Calculated properties

FeB-type HfSi, (001) in-plane biaxial strain of -1% by PET-MAD-S 1.6 (machine-learned potential) => volume per atom 17 Å^3/atom [experiment: unstrained HfSi (Pnma): volume = 16.97 Å³/atom (diffraction)]
GaBiO3 (#161) by SevenNet-l3i5 (machine-learned potential) => volume per atom 13 Å^3/atom
fluorite-type CoSi2, (001) in-plane biaxial strain of +1% by SevenNet-l3i5 (machine-learned potential) => volume per atom 13 Å^3/atom [experiment: unstrained CoSi2 (Fm-3m): volume = 12.87 Å³/atom (diffraction)]
GaInSb2 (#156) by SCAN => volume per atom 32 Å^3/atom
Hf2CSi (#166), 2 GPa by LAK => volume per atom 16 Å^3/atom
CaSn2AsBi (#156) by PET-OMAD-S (machine-learned potential) => volume per atom 30 Å^3/atom
Zr2SrBaO6 (#123), (001) in-plane biaxial strain of +2% by DFT-PBEsol => volume per atom 15 Å^3/atom
Al4Ga4N7As (#6) by PET-OMat-S (machine-learned potential) => volume per atom 12 Å^3/atom
Pt3GeSi (#63), (001) in-plane biaxial strain of -2% by DFT-r2SCAN => volume per atom 15 Å^3/atom
rock-salt GeC by GFN1-xTB (tight binding) => volume per atom 11 Å^3/atom
AsI3 (#148), uniaxial [1-100] strain of +1% by r2SCAN+D3(BJ) => volume per atom 39 Å^3/atom [experiment: unstrained AsI3 (R-3): volume = 40.19 Å³/atom (diffraction)]
1T-SnSe2 (P-3m1) by optB88-vdW => volume per atom 27 Å^3/atom [experiment: volume = 25.64 Å³/atom (diffraction)]
Cu8NiSb3 (#119), uniaxial [001] strain of +0.5% by DFT-PBEsol => volume per atom 14 Å^3/atom
wurtzite MgO (#186) by SevenNet-0 (machine-learned potential) => volume per atom 12 Å^3/atom [experiment: MgO (Fm-3m): volume = 9.35 Å³/atom (300 K, diffraction)]
chalcopyrite SnZnAs2, 6 GPa by DFT-PBE => volume per atom 24 Å^3/atom [experiment: SnZnAs2 (I-42d) at ambient pressure: volume = 25.04 Å³/atom (diffraction)]
Co3RuSi8 (#166), (0001) in-plane biaxial strain of -1.2% by DFT-PBEsol => volume per atom 13 Å^3/atom
SbNbP2Cl2 (#187) by PBE+D3(BJ) => volume per atom 24 Å^3/atom
InGa3O6 (#146) by MACE-MPA-0 (machine-learned potential) => volume per atom 11 Å^3/atom
body-centered cubic Ti, 2 GPa by PET-MAD-S 1.6 (machine-learned potential) => volume per atom 17 Å^3/atom [experiment: Ti (Im-3m) at ambient pressure: volume = 17.68 Å³/atom (298 K, diffraction)]
MgSeO4 (#63) by PET-MAD-S 1.6 (machine-learned potential) => volume per atom 12 Å^3/atom
AlCuAgPt (#47), uniaxial [010] strain of +0.5% by EAM (force field) (remark: doubtful: it relaxed to a cell whose proportions differ from the given one's by over 8%) => volume per atom 15 Å^3/atom
rhombohedral GeTe by DFT-r2SCAN => volume per atom 28 Å^3/atom [experiment: GeTe (Fm-3m): volume = 26.81 Å³/atom (diffraction)]
HgCd2Zn2S5 (R3m), +3% biaxial strain in the (0001) plane by DFT-PBE => volume per atom 25 Å^3/atom
Ca2AsF (#164) by DFT-r2SCAN => volume per atom 24 Å^3/atom